First-principles data

MoNbN (space group P4/nmm), biaxial ε_∥ = +2%, (001) plane by DFT-PBEsol (remark: without LO-TO splitting) -> ω_max(Γ) 604 cm⁻¹
Bi₃Y₃La₃Te₂Se (space group Cm) by DFT-PBEsol -> atomic volume 30.6 Å³ per atom
Sc₂SeSCl₂ (space group Pmm2) by PET-OMat-S+D3(BJ) (machine-learned potential) -> highest zone-center phonon frequency of the computed cell 331.7 cm⁻¹, formation energy referenced to the Pmmn phases of ScSCl and ScSeCl 9.283 meV/atom
KNa2SbO4 (space group I-42m) by DFT-r2SCAN (remark: without LO-TO splitting) -> ω_max(Γ) 719 cm⁻¹
Al₂CaSi₂O₈ (space group P-3) by DFT-PBEsol -> single-crystal elastic constant C33 159.4 GPa, single-crystal elastic constant C44 35.96 GPa, Voigt-Reuss-Hill Poisson ratio ν_VRH 0.305, polycrystalline longitudinal sound velocity 7.710 km s⁻¹, transverse sound velocity v_t of the polycrystalline aggregate 4.085 km s⁻¹, Θ_D (elastic) 580.2 K [observed: Al2CaSi2O8 (Ca-feldspar, P-1): Poisson's ratio = 0.303; Al2CaSi2O8 (P-1): Debye temperature = 546 K (298 K, from elastic constants); Al2CaSi2O8 (anorthite, P-1): longitudinal speed of sound = 7.28 km/s (polycrystal, 298 K, hot-isostatic-pressed, ambient pressure, ultrasonic interferometry), transverse speed of sound = 3.93 km/s (polycrystal, 298 K, hot-isostatic-pressed, ambient pressure, ultrasonic interferometry)]
NbLaS₄ (space group C2/c) by DFT-r2SCAN -> atomic volume 23.6 Å³ per atom
V₂TiSiC₄ (space group P3m1) by DFT-PBEsol -> density of states within about 0.2 eV of the Fermi energy 0.491 states/eV per atom, Voigt–Reuss–Hill shear modulus 66.80 GPa, polycrystalline Young's modulus (Hill) 180.8 GPa, single-crystal elastic constant C11 327.4 GPa, single-crystal elastic constant C12 140.7 GPa, single-crystal elastic constant C13 143.1 GPa
Li₂RbAs (space group R-3m) by DFT-r2SCAN -> atomic volume 25.4 Å³ per atom
Ti2CoAl3 (space group R-3m), at 8 GPa by DFT-HSE06 -> lowest optical-branch frequency at the BZ center (negative for an imaginary mode) 125.0 cm⁻¹
wurtzite BN, -4.5% [11-20] uniaxial strain by PET-OMat-S (machine-learned potential) -> average κ_L at 300 K 778.9 W/(m·K), phonon thermal conductivity κ_ph in the plane normal to c at 300 K 815.6 W/(m·K), c-axis phonon thermal conductivity κ_ph at T = 300 K 705.5 W/(m·K), isotropic average of the lattice thermal conductivity tensor at 300 K in the absence of isotopic disorder 1423 W/(m·K) [observed: unstrained BN (hexagonal, P63/mmc): thermal conductivity = 400 W/(m K) (in the basal plane), thermal conductivity = 3 W/(m K) (along c, approximate value); unstrained BN (zincblende, F-43m): thermal conductivity = 7.4 W/(cm K)]
Ti2SSeTe2 (space group P3m1), -3.6% biaxial strain in the (0001) plane, other dimensions held by r2SCAN+rVV10 -> density of states within about 0.2 eV of the Fermi energy 0.424 states/eV per atom, E(ε) − E(0) 26.04 meV/atom, average of the two in-plane principal stresses (tension taken as positive) -5.079 GPa
K₃Fr₂Cl₅ (space group C2/m) by PET-MAD-S 1.6 (machine-learned potential) -> bulk modulus K 15 GPa
ordered Mg₀.₅Cd₀.₅O (space group Pmmn) by DFT-PBEsol -> formation energy -1.89 eV/atom
AlCuS₂ (space group R-3m) by DFT-HSE06 -> calculated bandgap energy 2.50 eV [observed: AlCuS2 (I-42d): band gap = 3.5 eV (optical absorption and thermoreflectance)]
MgGeF₆ (space group Fm-3m) by evGW@r2SCAN -> calculated bandgap energy 12.54 eV
Al5AsSb4 (space group R3m), at 6 GPa by DFT-HSE06 -> calculated minimum direct band gap 1.331 eV